Simulation summary

intermetallic Cr4Zn (space group #87); RPA@r2SCAN; E_f: 0.1 eV per atom
L12 VIr3, at 9 GPa; HSE06; calculated VBM–CBM gap: 0.0 eV
vanadium molybdenum nitride (VMo3N4) (space group #187); PBEsol; elastic stiffness constant C33: 830.2 GPa; elastic stiffness constant C44: 261.6 GPa; Poisson's ratio (Hill): 0.228; polycrystalline P-wave velocity: 9.029 km s⁻¹; shear sound speed (polycrystalline): 5.360 km s⁻¹; Debye temperature derived from elastic moduli: 836.1 K
magnesium silver tin sulfide (MgAg2SnS4) (space group #111), -2% biaxial strain in the (001) plane; SOGGA; energy relative to the unstrained structure: 2.834 meV atom⁻¹; avg. in-plane stress (+ = tension): -0.977 GPa
cesium tin oxide (Cs2Sn2O3) (space group #166); r2SCAN+rVV10; hole effective mass mh* harmonically averaged over directions: 0.238 mₑ
AgAlGeO4 (space group I-4); AM05 (remark: doubtful); hole effective mass mh* harmonically averaged over directions: 3.583 mₑ
Y5RuAl4 (space group P4/mmm); PET-MAD-S 1.6 (machine-learned potential); E_f: -0.5 eV per atom
intermetallic BaAu2Ga2 (space group #139); HSE06; lowest zone-center optical phonon frequency (negative if imaginary): 56.17 cm-1
copper tin telluride (Cu2SnTe3) (space group #44), +1% biaxial strain in the (010) plane; PET-OMAD-S (machine-learned potential); volume: 28 Å³/atom
intermetallic MoRh2 (space group #71); PBEsol; Poisson's ratio (Hill): 0.298; polycrystalline P-wave velocity: 6.362 km s⁻¹; shear sound speed (polycrystalline): 3.411 km s⁻¹; Debye temperature derived from elastic moduli: 470.3 K
gallium aluminum oxide (GaAlO3) (space group #11), on the lattice of ScAlO3; HSE06 (remark: without LO-TO splitting); highest-frequency Γ mode without LO–TO splitting: 751 cm-1
scheelite-type calcium tungstate; AM05; volume: 13 Å³/atom; vs observed: volume 13.04 Å³/atom (298 K, diffraction)
Sn2Pb3Se2Te3 (space group #160), -2.4% uniaxial strain along [1-100], other dimensions held; HSE06; calculated VBM–CBM gap: 0.3 eV
KBa2PO (space group #123); MACE-MPA-0 (machine-learned potential); Hill-averaged shear modulus GH: 24.31 GPa; E_Hill: 61.68 GPa; elastic stiffness constant C11: 86.44 GPa; elastic stiffness constant C12: 31.35 GPa; elastic stiffness constant C13: 16.92 GPa; elastic stiffness constant C33: 97.08 GPa
indium bismuthide (space group #129), +2.4% biaxial strain in the (001) plane; PBEsol; lattice parameter a: 5.013 Å; cell length c: 4.683 Å; density ρ: 9.137 g/cm3; average nearest-neighbour interatomic distance: 3.149 Å; shortest center-to-vertex distance in the In coordination polyhedron: 3.149 Å; longest In–X distance (X = first-shell neighbor): 3.741 Å; vs observed: unstrained InBi (PH4I type (B10), P4/nmm): a = 5, c = 4.77 Å
Ge3SnTe4 (space group I-42m), on the lattice of Cd3SnTe4; PBEsol; D(E) averaged from about 0.2 eV below to about 0.2 eV above EF: 0.319 states/eV per atom
Sr2SeH2 (space group #139); MS2; average electron effective mass: 0.45 mₑ
intermetallic ZrNiCuAl (space group #216); EAM (force field) (remark: without LO-TO splitting); highest-frequency Γ mode without LO–TO splitting: 240 cm-1
intermetallic YGa3Al2 (space group #164); r²SCAN; D(E) averaged from about 0.2 eV below to about 0.2 eV above EF: 0.196 states/eV per atom; intraband plasma frequency ωp (isotropic average): 4.907 eV; ωp (basal plane): 5.405 eV; c-axis Drude plasma frequency: 3.716 eV; product of resistivity and electron mean free path, averaged over directions: 21.94 10⁻¹⁶ Ω m²; resistivity–mean free path product in the basal plane: 19.02 10⁻¹⁶ Ω m²
NaBC (space group #187); LDA; hole effective mass mh* harmonically averaged over directions: 0.356 mₑ
yttrium gallium germanide (YGa2Ge2) (space group #164); MACE-MPA-0 (machine-learned potential); volume: 21 Å³/atom
Ga3AlSbAs3 (space group #6); r²SCAN; E_f: -0.4 eV per atom
Hf2TiCN2 (space group #139), on the lattice of Hf2ZrCN2; r²SCAN; electrical resistivity at 300 K: 24 μΩ cm
intermetallic YScZr (space group #107); PBEsol; lowest zone-center optical phonon frequency (negative if imaginary): 108.4 cm-1
TaNi2 (space group Immm); LAK (remark: doubtful: it includes the strain energy of another functional's geometry); E_f: -0.2 eV per atom
B2 CoFe (space group Pm-3m), -1.2% biaxial strain in the (110) plane; r²SCAN; lowest zone-center optical phonon frequency (negative if imaginary): 278.2 cm-1
lithium tantalum niobium oxide (Li3Ta2NbO9) (space group #65); SevenNet-l3i5 (machine-learned potential); lowest zone-center optical phonon frequency (negative if imaginary): -214.3 cm-1
niobium molybdenum tungsten boride (Nb3Mo2WB6) (space group #5); PBEsol; volume: 11 Å³/atom
intermetallic AgInSn (space group #46); HSE06; volume: 23 Å³/atom
PbSi3Ge4 (space group #6); PBEsol (remark: without LO-TO splitting); highest-frequency Γ mode without LO–TO splitting: 446 cm-1
TaMoCuPt (space group Pmmm); r2SCAN+SOC; D(E) averaged from about 0.2 eV below to about 0.2 eV above EF: 0.859 states/eV per atom; average Fermi velocity: 3.827 10⁵ m/s
Cu2ZnGeS3Te (space group #8), +4.5% shear strain between [001] and [010]; PBEsol; lowest zone-center optical phonon frequency (negative if imaginary): 66.78 cm-1